Calculated properties

BaHgCu2P2 (space group P-3m1, trigonal) by rSCAN (remark: doubtful: it includes the strain energy of another functional's geometry) => formation energy per atom -0.33 eV atom⁻¹
ordered HgBe2Se1.5Te1.5 (space group P3m1, trigonal) by PET-OMat-S (machine-learned potential) => B0 51 GPa
Al2Cu (space group I41/amd) by PET-OMAD-S (machine-learned potential) => volume 14.7 Å3/atom; vs measured: Al2Cu (I4/mcm): volume = 14.96 Å³/atom (diffraction)
Pb3TeSeI2 (space group Cm, monoclinic) by HSE06 => volume 39.5 Å3/atom